Within PBE, KSn [Cmcm] is found to have a volume of 42 Å³/atom. When KSn (I41/acd) is measured, the volume is 37.84 Å³/atom (diffraction).

LaAl2Ge2 [No. 164] ([0001] axis strained by +2%, remaining dimensions unchanged) was studied in PBE, where its density of states within about 0.2 eV of the Fermi level equals 0.369 states/eV per atom, its energy relative to the unstrained cell equals 3.333 meV/atom and its uniaxial stress, positive in tension equals 2.183 GPa.